Crystal; Space group; System; Method; Remark; Result; measured
AgMg2AlS4; No. 65; -; r2SCAN+rVV10; -; "crystallographic density Dx 3.74 g/cc; cohesive energy (E_coh) 4.10 eV/atom"; -
Na2LuIn3Te6; P-3m1; -; r2SCAN+rVV10; -; "shear modulus G 22 GPa; elastic modulus (E) 56 GPa"; -
InO(OH); No. 31; -; hybrid DFT (HSE06); -; calculated minimum direct band gap 3.61 eV; optical gap = 3.7 eV (at an unstated temperature, by diffuse reflectance, on a powder)
Cs4VSe4; No. 114; -; DFT (r2SCAN); -; "crystallographic density Dx 4.01 g/cc; formation energy with respect to competing phases 41 meV/atom; cohesive energy (E_coh) 3.21 eV/atom"; -
CeHf7O16; No. 111; temperature: 300; Boltzmann equation in PET-OMat, on a structure that the potential relaxed and DFT didn't; -; "MLIP-BTE ratio of four-phonon to total scattering for heat-conducting modes at T = 300 K 7.3 %; phonon MFP at 50% of cumulative κL at 300 K from the Boltzmann transport equation with an MLIP 33.9 nm; κ_lat (a axis, 300 K, MLIP-BTE) 9.39 W m-1 K-1; MLIP-based phonon thermal conductivity in the b direction at 300 K from Boltzmann transport theory 9.39 W m-1 K-1; lattice thermal conductivity along the c axis at 300 K (BTE, MLIP) 4.38 W m-1 K-1"; -
Cu9Sc5Se12; P31m; -; hybrid DFT (HSE06); -; calculated band gap 0.97 eV; -
Ba2Gd2O5; P4mm; (100) surface; DFT (r2SCAN); -; surface energy 0.72 J/m²; -
Li5Cu2Ge2; P-3m1; -; DFT (r2SCAN); -; magnetic moment 0.00 μB per atom; -
VClF2; No. 12; temperature: 300; Boltzmann equation in the hybrid HSE06+D3; without scattering by spins; "average lattice thermal conductivity at 300 K from the Boltzmann transport equation (HSE06) 9.34 W m-1 K-1; lowest principal lattice thermal conductivity (LTC) at 300 K from an HSE06 phonon BTE calculation 1.13 W m-1 K-1; ratio of κL along the most conductive direction to that along the least conductive at 300 K (Boltzmann transport, HSE06) 13.10"; -
MgGeO3; R3c; -; hybrid DFT (HSE06); -; magnetic moment 0.00 μB per atom; -
CaV2O5; No. 59; -; r2SCAN+U; -; "crystallographic density Dx 3.69 g/cc; formation energy with respect to competing phases -16 meV/atom"; -
SrMg(TeO3)2; No. 14; -; DFT (r2SCAN); -; "shear modulus G 36 GPa; elastic modulus (E) 88 GPa"; -
PtS2; No. 164; -; r2SCAN with the gap of HSE06, with independent particles; -; largest principal refractive index at 1550 nm 4.62; -
chalcopyrite ZnSnP2; -; -; DFT (r2SCAN); -; phonon thermal conductivity κph in the direction where it is highest, from the Boltzmann equation with r2SCAN at 300 K 38.68 W m-1 K-1; -
CuBe2AlTe4; I-4; temperature: 300; Boltzmann equation in PET-MAD, on a structure that the potential relaxed and DFT didn't; -; "proportion of lattice thermal conductivity due to interband phonon tunnelling at 300 K (Boltzmann transport, machine-learned interatomic potential) 0.32 %; MLIP-BTE ratio of four-phonon to total scattering for heat-conducting modes at T = 300 K 11.2 %; phonon MFP at 50% of cumulative κL at 300 K from the Boltzmann transport equation with an MLIP 214.2 nm; κ_lat (a axis, 300 K, MLIP-BTE) 17.90 W m-1 K-1; MLIP-based phonon thermal conductivity in the b direction at 300 K from Boltzmann transport theory 17.90 W m-1 K-1; lattice thermal conductivity along the c axis at 300 K (BTE, MLIP) 16.10 W m-1 K-1"; -
As2S3; No. 5; -; r2SCAN+rVV10; -; "crystallographic density Dx 3.40 g/cc; formation energy with respect to competing phases 9 meV/atom; cohesive energy (E_coh) 3.23 eV/atom"; "As2S3 (orpiment, P21/c): density = 3.5 g/cm³; As2S3 (phase not stated): cohesive energy = 3.32 eV per atom (heats of formation)"